Simulation summary

Hf6SnSiO16 (space group C2/m) by GGA-PBE -> volume 12.1 Å³ per atom
1T-HfSe2 (space group P-3m1) by PBE+D3(BJ) -> volume 24.3 Å³ per atom
hexagonal MoP by PET-OMat-S (machine-learned potential) -> volume 14.5 Å³ per atom [experiment: volume 14.35 Å³/atom (diffraction)]
La4AgAuCu2Se8 (space group P2, No. 3) by GGA-PBEsol -> volume 23.4 Å³ per atom
SnSb (space group I-4m2, No. 119) by PET-OMat-S (machine-learned potential) -> volume 29.2 Å³ per atom [experiment: SnSb (Fm-3m): volume 28.79 Å³/atom (diffraction)]
FeNiB2 (space group Amm2) by GGA-PBEsol -> volume 7.8 Å³ per atom
ilmenite LiNbO3 by r²SCAN+rVV10 -> volume 11.0 Å³ per atom [experiment: volume 11.26 Å³/atom (diffraction)]
GaAl2PAs2 (space group I-4m2) by MACE-MPA-0 (machine-learned potential) -> volume 22.5 Å³ per atom
Sc2Ni2Sn (space group P4/mbm, No. 127) by PET-MAD-S 1.6 (machine-learned potential) -> volume 16.8 Å³ per atom [experiment: volume 17.00 Å³/atom (diffraction)]
orthorhombic MnP (space group Pnma, No. 62) by GGA-PBE -> volume 12.0 Å³ per atom [experiment: volume 12.34 Å³/atom (diffraction)]
Mg2Si (space group Fm-3m, No. 225) by WC -> volume 21.4 Å³ per atom [experiment: volume 21.22 Å³/atom (diffraction)]
Ta2Fe2BiSb (space group P-4m2, No. 115) by GGA-PBEsol -> volume 17.5 Å³ per atom
Ni2InSb (space group Pmn21, No. 31) by MACE-MPA-0 (machine-learned potential) -> volume 16.8 Å³ per atom
ordered Ge0.5Si0.5O2 (space group Cmmm, No. 65) by PET-MAD-S 1.6+D3(BJ) (machine-learned potential) -> volume 8.5 Å³ per atom
TiO2 (space group P42/nmc, No. 137) by PET-OMat-S+D3(BJ) (machine-learned potential) -> volume 9.9 Å³ per atom [experiment: TiO2 (P42/mnm): volume 10.39 Å³/atom (300 K, diffraction)]
BaSrSbVO6 (space group Pm) by PET-OMat-S (machine-learned potential) (remark: doubtful: it relaxed to a cell whose proportions differ from the given one's by over 8%) -> volume 17.3 Å³ per atom